monoclinic NbTe2 in C2/m (+1.5% biaxial strain in the (010) plane) was studied in r2SCAN meta-GGA, where its lattice constant a equals 15.28 Å, its lattice constant b equals 3.670 Å, its lattice constant c equals 9.750 Å, its density equals 6.828 g/cm³, its mean distance to the nearest neighbour equals 2.754 Å and its shortest distance from Te to its first shell of neighbours equals 2.682 Å. Experiment gives NbTe2 (C2/m) a = 19.39, b = 3.64, c = 9.38 Å (powder, X-ray diffraction, on the paper's own axes). Experiment gives unstrained NbTe2 (C2/m) a density of 7.6 g/cm³.
trigonal In3SSe2 in No. 156 (under an applied pressure of 1.5 GPa) was studied in HSE06+D3, where its lattice constant a equals 3.936 Å, its lattice constant c equals 24.44 Å, its density equals 5.414 g/cm³, its mean distance to the nearest neighbour equals 2.583 Å, its shortest distance from In to its first shell of neighbours equals 2.524 Å and its longest distance from In to its first shell of neighbours equals 2.769 Å.
Na2SiMoN4 in I-4 (+3% biaxial strain in the (001) plane) was studied in HSE06 hybrid DFT, where its lattice constant a equals 5.324 Å, its lattice constant c equals 7.830 Å, its density equals 3.383 g/cm³, its mean distance to the nearest neighbour equals 1.960 Å, its shortest distance from Mo to its first shell of neighbours equals 1.839 Å and its longest distance from Mo to its first shell of neighbours equals 1.839 Å.
Within HSE06 hybrid DFT, trigonal magnesium hexafluorotitanate in No. 163 (-1.5% [0001] uniaxial strain) is found to have a lattice constant a of 5.041 Å, a lattice constant c of 9.063 Å, a density of 3.099 g/cm³, a mean distance to the nearest neighbour of 1.884 Å, a shortest distance from Mg to its first shell of neighbours of 1.994 Å and a longest distance from Mg to its first shell of neighbours of 1.994 Å.
orthorhombic Cu3MgNi3Sc5 in No. 44 was studied in r2SCAN meta-GGA, where its lattice constant a equals 4.486 Å, its lattice constant b equals 13.48 Å, its lattice constant c equals 6.354 Å, its density equals 5.322 g/cm³ and its mean distance to the nearest neighbour equals 2.701 Å.
Ti2Cu3 in I4/mmm (+0.5% biaxial strain in the (001) plane) was studied in DFT (PBEsol), where its lattice constant a equals 3.106 Å, its lattice constant c equals 13.90 Å, its density equals 7.092 g/cm³, its mean distance to the nearest neighbour equals 2.578 Å, its shortest distance from Cu to its first shell of neighbours equals 2.524 Å and its longest distance from Cu to its first shell of neighbours equals 3.106 Å. Experiment gives unstrained Ti2Cu3 (I4/mmm) a = 3.13, c = 13.95 Å.
Within r2SCAN meta-GGA, Ag2HgSnSe4 in Pmn21 (-2% uniaxial strain along [001]) is found to have a lattice constant a of 8.525 Å, a lattice constant b of 7.560 Å, a lattice constant c of 6.961 Å, a density of 6.299 g/cm³, a mean distance to the nearest neighbour of 2.587 Å and a shortest distance from Hg to its first shell of neighbours of 2.650 Å. Experiment gives Ag2HgSnSe4 (Pmn21) a = 8.461, b = 7.34, c = 6.99 Å (diffraction, on the paper's own axes). Experiment gives unstrained Ag2HgSnSe4 (orthorhombic, Pmn21) a density of 6.523 g/cm³ (calculated from X-ray data).
Within PBE+U, triclinic Co2O3Tl in No. 2 is found to have a lattice constant a of 6.091 Å, a lattice constant b of 6.091 Å and a lattice constant c of 8.385 Å.
triclinic C18H4I4N4S4 in No. 2 (under an applied pressure of 2 GPa) was studied in r2SCAN+rVV10, where its lattice constant a equals 6.449 Å, its lattice constant b equals 7.635 Å, its lattice constant c equals 10.37 Å, its density equals 3.162 g/cm³, its mean distance to the nearest neighbour equals 1.412 Å and its shortest distance from N to its first shell of neighbours equals 1.301 Å.
monoclinic strontium pyrovanadate in No. 12 was studied in HSE06 hybrid DFT, where its lattice constant a equals 7.594 Å, its lattice constant b equals 9.782 Å, its lattice constant c equals 5.019 Å, its density equals 3.538 g/cm³, its mean distance to the nearest neighbour equals 1.838 Å and its β of the conventional cell equals 101.6 °.
Within r2SCAN meta-GGA, Zr4AlIn in Pm is found to have a lattice constant a of 4.981 Å, a lattice constant b of 5.995 Å, a lattice constant c of 4.982 Å, a density of 6.525 g/cm³ and a mean distance to the nearest neighbour of 2.881 Å.
trigonal Ca2CdO3 in No. 164 was studied in DFT (PBEsol), where its lattice constant a equals 3.380 Å, its lattice constant c equals 8.104 Å, its density equals 4.981 g/cm³ and its mean distance to the nearest neighbour equals 2.363 Å.
triclinic C2H7N3S2 in No. 2 was studied in r2SCAN+D3(BJ), where its lattice constant a equals 4.596 Å, its lattice constant b equals 6.971 Å, its lattice constant c equals 8.635 Å, its density equals 1.694 g/cm³, its mean distance to the nearest neighbour equals 1.192 Å and its shortest distance from N to its first shell of neighbours equals 1.029 Å.
tetragonal Fe2Ni3V in No. 123 was studied in DFT (PBEsol), where its lattice constant a equals 2.473 Å, its lattice constant c equals 10.75 Å, its density equals 8.557 g/cm³, its mean distance to the nearest neighbour equals 2.473 Å, its shortest distance from Ni to its first shell of neighbours equals 2.473 Å and its longest distance from Ni to its first shell of neighbours equals 2.542 Å.
Within r2SCAN meta-GGA, In3Ga3PAs5 in R3 (+1% uniaxial strain along [0001]) is found to have a lattice constant a of 7.128 Å, a lattice constant c of 20.68 Å, a density of 5.251 g/cm³, a mean distance to the nearest neighbour of 2.499 Å, a shortest distance from P to its first shell of neighbours of 2.441 Å and a longest distance from P to its first shell of neighbours of 2.597 Å.
Within HSE06 hybrid DFT, wadsleyite-type zinc silicate ((001)-plane biaxial strain: -3%) is found to have a lattice constant a of 5.580 Å, a lattice constant b of 11.18 Å, a lattice constant c of 8.796 Å, a density of 5.396 g/cm³, a mean distance to the nearest neighbour of 1.770 Å and a shortest distance from Si to its first shell of neighbours of 1.625 Å. Measurements on Zn2SiO4 (Imma) find a = 5.74, b = 11.507, c = 8.396 Å (diffraction, on the paper's own axes). Measurements on unstrained Zn2SiO4 (beta (modified spinel), Imma) find a density of 5.34 g/cm³.
monoclinic C3H5AuClN in No. 11 (under an applied pressure of 8 GPa) was studied in HSE06+D3, where its lattice constant a equals 3.767 Å, its lattice constant b equals 5.630 Å, its lattice constant c equals 9.730 Å, its density equals 4.657 g/cm³, its mean distance to the nearest neighbour equals 1.280 Å and its shortest distance from C to its first shell of neighbours equals 1.082 Å. When C3H5AuClN (P21/m) is measured, a = 4.463, b = 6.301, c = 10.063 Å (single crystal, 203 K, single-crystal X-ray diffraction, on the paper's own axes).
orthorhombic IrO4W in No. 65 was studied in r2SCAN meta-GGA, where its lattice constant a equals 6.552 Å, its lattice constant b equals 6.705 Å, its lattice constant c equals 3.043 Å, its density equals 10.93 g/cm³, its mean distance to the nearest neighbour equals 1.972 Å and its shortest distance from W to its first shell of neighbours equals 1.923 Å.
Within r2SCAN meta-GGA, Ru3CoNiAl5 in P4mm (at 4 GPa) is found to have a lattice constant a of 2.935 Å, a lattice constant c of 14.40 Å, a density of 7.444 g/cm³, a mean distance to the nearest neighbour of 2.514 Å, a shortest distance from Ru to its first shell of neighbours of 2.508 Å and a longest distance from Ru to its first shell of neighbours of 3.024 Å.
Within r2SCAN meta-GGA, tetragonal Mo6Ta in No. 139 is found to have a lattice constant a of 3.167 Å, a lattice constant c of 22.25 Å, a density of 11.26 g/cm³, a mean distance to the nearest neighbour of 2.723 Å and a shortest distance from Mo to another atom of 2.712 Å.
tetragonal CuNi4Pt4 in No. 139 ((110)-plane biaxial strain: +1.5%) was studied in DFT (PBEsol), where its lattice constant a equals 7.896 Å, its lattice constant c equals 3.724 Å, its density equals 15.44 g/cm³, its mean distance to the nearest neighbour equals 2.566 Å, its shortest distance from Cu to its first shell of neighbours equals 2.609 Å and its longest distance from Cu to its first shell of neighbours equals 2.696 Å.
Within r2SCAN meta-GGA, Sc4BiS3 in I4/mmm (+1% uniaxial strain along [110]) is found to have a lattice constant a of 5.496 Å, a lattice constant c of 10.83 Å, a density of 4.923 g/cm³, a mean distance to the nearest neighbour of 2.639 Å, a shortest distance from Bi to its first shell of neighbours of 2.748 Å and a longest distance from Bi to its first shell of neighbours of 2.907 Å.
Within r2SCAN meta-GGA, hexagonal LiTe2V in No. 194 is found to have a lattice constant a of 3.710 Å, a lattice constant c of 14.55 Å, a density of 5.995 g/cm³ and a mean distance to the nearest neighbour of 2.765 Å.
Within r2SCAN+D3(BJ), tetragonal HfTe in No. 129 ((001)-plane biaxial strain: +3.6%) is found to have a lattice constant a of 3.836 Å, a lattice constant c of 6.882 Å, a density of 10.04 g/cm³, a mean distance to the nearest neighbour of 2.973 Å, a shortest distance from Hf to its first shell of neighbours of 2.973 Å and a longest distance from Hf to its first shell of neighbours of 3.238 Å.